Calculated properties

| compound | symmetry | case | lab value | method | remark | result |
|---|---|---|---|---|---|---|
| zinc-blende cadmium selenide | F-43m, #216 | - | CdSe (wurtzite, P63mc): bulk modulus = 53 GPa | GGA-PBE | - | bulk modulus B_0 45 GPa |
| ruthenium niobium nitride (RuNbN2) | R-3m, #166 | - | - | DFT-LDA | - | V/N 9.7 Å³ per atom |
| NiCo2Al6 intermetallic | P4/mmm, #123 | under an applied pressure of 4 GPa | - | EAM (force field) | - | V/N 16.3 Å³ per atom |
| ordered Mg0.5Zn0.5O | P4/mmm, #123 | - | Mg0.5Zn0.5O (alloy): band gap = 4.5 eV (film) | WC | - | theoretical bandgap energy 1.40 eV |
| calcium strontium tantalum oxide (CaSrTa2O6) | P4/mmm, #123 | - | - | GGA-PBEsol | - | lowest optical phonon frequency at Γ (imaginary shown as negative) -81.58 1/cm |
| AgCl (silver chloride) | P63mc, #186 | - | AgCl (NaCl type, Fm-3m): electronic permittivity = 4.01; AgCl (chlorargyrite, Fm-3m): refractive index = 2.07 (at 589 nm, cubic) | GGA-PBEsol | doubtful | average high-frequency dielectric constant 4.173; mean long-wavelength refractive index 2.043 |
| calcium titanium niobium oxide (Ca2TiNbO6) | P4/mmm, #123 | - | - | r2SCAN meta-GGA | - | E_form -3.20 eV per atom |
| ScYO3 | R3c | -2.25% uniaxial strain along [0001], other dimensions held | - | mBJ | - | electron band mass 2.97 m_0 |
| WSSe | - | sheet, -2% biaxial strain in its plane | - | GGA-PBE | doubtful | CBM depth below vacuum 3.98 eV |
| S (sulfur) | Pbam, #55 | -1% uniaxial strain parallel to [001] | unstrained S (Fddd): volume = 26.15 Å³/atom (293 K, diffraction) | DFT-LDA | - | V/N 18.7 Å³ per atom |
| WZ gallium arsenide | - | - | GaAs (F-43m): volume = 22.59 Å³/atom (diffraction) | GFN1-xTB (tight binding) | - | V/N 24.1 Å³ per atom |
| lithium manganese fluoride (Li2MnF4) | Cmmm, #65 | - | - | MACE-MPA-0 (machine-learned potential) | - | lowest optical phonon frequency at Γ (imaginary shown as negative) 97.33 1/cm |
| MgHfO3 (magnesium hafnate) | Cmce, #64 | - | - | MACE-MPA-0 (machine-learned potential) | - | isotropic shear modulus μ (Hill approximation) 71.00 GPa; E_Hill 178.0 GPa; Poisson's ratio (Hill) 0.253; polycrystalline P-wave velocity 5.661 km/s; v_t (polycrystal) 3.255 km/s; Debye temperature (elastic) 464.6 K |
| Zr3Mo3GaSn intermetallic | R3, #146 | - | - | SevenNet-l3i5 (machine-learned potential) | - | E_form -0.27 eV per atom |
| titanium niobium tantalum carbide (TiNb2TaC4) | P2/m, #10 | +1.5% uniaxial strain parallel to [100] | - | GGA-PBE | - | V/N 11.1 Å³ per atom |
| ZrSSe | C2/m | -0.75% uniaxial strain along [010] | - | HSE06@PBE | - | theoretical E_g^dir 1.224 eV |